Simulation summary

r2SCAN-L run on fcc Rh finished: volume = 14.0 Å³ per atom [measured: volume = 13.75 Å³/atom (diffraction)]